Calculated properties

Calculations on trigonal VRu3 (#164) with DFT (r2SCAN) yield a ΔHf of 0.0 eV atom⁻¹.
With DFT (r2SCAN), we obtain for monoclinic NbMo3Co4Si4 (#5) an average volume per atom of 12 Å3/atom.
With DFT (r2SCAN), we obtain for orthorhombic Zn8In2O11 (#71) a G of 46 GPa and an elastic modulus of 124 GPa.
With DFT (r2SCAN), we obtain for the (111) surface of tetragonal Hf2NiRuSb2 (#122) (NM calculation) (remark: may be polar) a surface energy of 1.9 J m-2.
Calculations on monoclinic AcZrO2N (#7) with DD-RSH-CAM with spin-orbit coupling yield a calculated band gap of 4.0 eV.
Calculations on Sr9Bi2Te6 (P-31m) with r2SCAN+rVV10 yield a G of 17 GPa and an elastic modulus of 44 GPa.
With DFT (r2SCAN), we obtain for rhombohedral NdMo6Sb2Te6 (#148) (remark: 4f moments left out) a net magnetic moment μ of 0.0 μ_B/atom.
With hybrid DFT (HSE06), we obtain for tetragonal BaZrN2 (#129) a calculated band gap of 2.1 eV. Experiment gives it a band gap of 1.97 eV (polycrystal, optical absorption edge).